Task: estimate the HSE03 result for L12 Pt3Ti [No. 221].
Answer: N(E) within ~0.4 eV of E_F 0.440 states/eV per atom

Task: estimate the DFT (r2SCAN) result for the (11-20) surface of ZnHfN2 [P3m1] (8.1 Å film).
Answer: E_vac − E_VBM 4.52 eV

Q: What does DFT (r2SCAN) give for Te substituting for As in In5GaAsSb5 [P3m1] (1 in 4) (remark: doubtful)?
A: The ΔE_sub is 0.10 eV.

Q: What does HISS give for Li2PtO3 (lithium platinate) [No. 12] (remark: doubtful)?
A: The hole effective mass (harmonic mean over directions) is 1.780 m_0.

Q: What does DFT-PBEsol give for the (110) surface of Zr4ZnIn [C2/m] (14.5 Å film)?
A: The N(E) within ~0.2 eV of E_F is 0.805 states/eV per atom.

Task: estimate the DFT (r2SCAN) result for Pb incorporated on the Nb sublattice (PbNb) in BaNb2O6 (barium metaniobate) [No. 55] (with 25% lead) (remark: doubtful).
Answer: net spin magnetisation per cell 1 μ_B

Q: What does DFT-PBEsol give for a (100) slab of Al4Ni2PtIr [No. 107] (film thickness 6.1 Å)?
A: The E_vac − E_F is 4.90 eV.

Q: What does DFT (r2SCAN) give for the (110) surface of Zr5RhZn4 [P4/mmm] (9.4 Å film)?
A: The calculated E_g is 0.00 eV.

Task: estimate the r2SCAN+D3(BJ) result for Al2Te2BrI [No. 8].
Answer: calculated widest gap in the density of states around E_F 2.216 eV and calculated HOMO-LUMO gap 2.216 eV

Task: estimate the hybrid DFT (HSE06) result for Re incorporated on the Ni sublattice (ReNi) in wolframite-type nickel molybdate (on 1 of 4 sublattice sites) (remark: not the ground state; doubtful: the result may have an error that comes from the set-up or the analysis).
Answer: largest atomic spin magnetic moment 1.718 μ_B

Task: estimate the hybrid DFT (HSE06) result for the neutral Cd vacancy (VCd) (site 2 of 2) in ordered Cd0.8Zn0.2Te [No. 119] (supercell size: 30 atoms) (remark: doubtful: the moment doesn't fit the electron count, so bands are partly filled on this k-mesh).
Answer: calculated widest gap in the density of states around E_F 1.335 eV, calculated HOMO-LUMO gap 0.000 eV, net spin magnetisation per cell 1.251 μ_B and largest atomic spin magnetic moment 0.209 μ_B
Experimentally, undoped Cd0.8Zn0.2Te (alloy, F-43m) has a band gap of 1.57 eV (300 K, optical transmission cut-on).

Q: What does HISS give for ZnGeO3 [Pnma]?
A: The calculated widest gap in the density of states around E_F is 5.115 eV and the calculated HOMO-LUMO gap is 5.115 eV.

Q: What does HSE03+SOC give for a (010) slab of ordered WGe0.5Si1.5 [No. 11] (film thickness 9.1 Å)?
A: The E_vac − E_F is 4.38 eV.

Q: What does hybrid DFT (HSE06) give for a (001) slab of Bi2NiO6 [No. 136] (film thickness 14.7 Å) (remark: doubtful)?
A: The E_vac − E_F is 5.77 eV.

Q: What does TM give for CoFeAs4 [No. 10]?
A: The spin polarization around the Fermi energy is 5.57 % and the largest atomic spin magnetic moment is 0.495 μ_B.

Q: What does DFT (r2SCAN) give for the neutral K vacancy (VK) (site 1 of 2) in NbTiK2O6 [No. 99] (pure-element reservoirs, 30-atom supercell)?
A: The formation energy is 5.00 eV.

Task: estimate the DFT (LDA) result for the (11-20) surface of SrPbSe2 [R-3m] (4.4 Å film).
Answer: electron affinity 2.40 eV

Q: What does DD-RSH-CAM give for Ga substituting for B in AgBC4N4 [P-43m] (1 in 4)?
A: The calculated widest gap in the density of states around E_F is 8.972 eV and the calculated HOMO-LUMO gap is 8.972 eV.

Q: What does DFT (LDA) give for a (010) slab of Bi3AsTe3 [No. 11] (film thickness 8.6 Å) (remark: doubtful: it includes the strain energy of another functional's geometry)?
A: The surface energy per unit area is 0.36 J/m2.

Task: estimate the DFT (r2SCAN) result for a (100) slab of Hf8Si [No. 139] (film thickness 18.6 Å).
Answer: surface energy per unit area 2.03 J/m2

Task: estimate the rev-vdW-DF2 result for Ga substituting for B in Sc2Rh5CuB2 [P4/mbm] (1 in 8) (remark: doubtful: it includes the strain energy of another functional's geometry).
Answer: ΔE_sub 1.07 eV

Task: estimate the r2SCAN+rVV10 result for Zn incorporated on the Ag sublattice (ZnAg) in GaCo2AgF8 [No. 65] (on 1 of 4 sublattice sites) (remark: not the ground state).
Answer: calculated widest gap in the density of states around E_F 1.181 eV and calculated HOMO-LUMO gap 0.000 eV

Q: What does DFT (r2SCAN) give for a (001) slab of rock-salt tantalum monocarbide (film thickness 4.4 Å)?
A: The ⟨d_NN⟩ is 2.146 angstrom, the z_max − z_min of the slab's atomic positions is 2.273 angstrom and the minimum atomic pair distance r_min is 2.146 angstrom.

Q: What does PET-OMat-S (machine-learned potential) give for Bi incorporated on the Te sublattice (BiTe) in TiCu4Te4 [No. 121] (on 1 of 16 sublattice sites)?
A: The ΔE_sub is 1.53 eV.